First-principles data

compound	space group	system	theory	calculated Eg (direct) [eV]	experiment
tetragonal B3N2P	I-4m2	pressure: 9 GPa	HSE	2.659	-
orthorhombic GeSiO4	P222_1	in the SnSiO4 lattice	MS1	4.141	-
orthorhombic Al2Ga2PSb3	Pmm2	-	HISS	1.175	-
orthorhombic ZnCd2MgO4	Amm2	-	HSE	1.908	-
ZrPtS3Se	Cm	-	rVV10	0.463	-
tetragonal PbGa2MgN4	I-42m	in the MgGa2SnN4 lattice	LC-ωPBE	6.813	-
2H-WSe2	-	uniaxial [0001] strain of -3%	DFT-LDA	1.542	WSe2 (P63/mmc): smallest direct gap 1.69 eV (as the energy of the A exciton, extrapolated to 0 K, by reflectance contrast spectroscopy, on a flake 20 nm thick)
monoclinic Cd3LiRbO4	Cm	-	HSE12s	2.330	-